* LiRhSe2 (space group P-3m1): DD-r2SCANH theoretical widest DOS gap near the Fermi level E_F 1.085 eV, theoretical gap between the highest occupied and lowest unoccupied levels 1.085 eV
* MgAl2O4 (space group Cmcm): DFT-LDA theoretical widest DOS gap near the Fermi level E_F 5.194 eV, theoretical gap between the highest occupied and lowest unoccupied levels 5.194 eV
* LaVO4 (lanthanum orthovanadate) (space group #14): HISS theoretical widest DOS gap near the Fermi level E_F 6.104 eV, theoretical gap between the highest occupied and lowest unoccupied levels 6.104 eV; vs measured: optical gap = 3.4 eV (roughly, from a Tauc plot that assumes an indirect gap, at room temperature, by diffuse reflectance, on a polycrystal)
* InAl3P4 (space group #160), Cd_In, on 1 of 4 sublattice sites: GGA-PBEsol (remark: doubtful: the moment doesn't fit the electron count, so bands are partly filled on this k-mesh) theoretical widest DOS gap near the Fermi level E_F 0.844 eV, theoretical gap between the highest occupied and lowest unoccupied levels 0.000 eV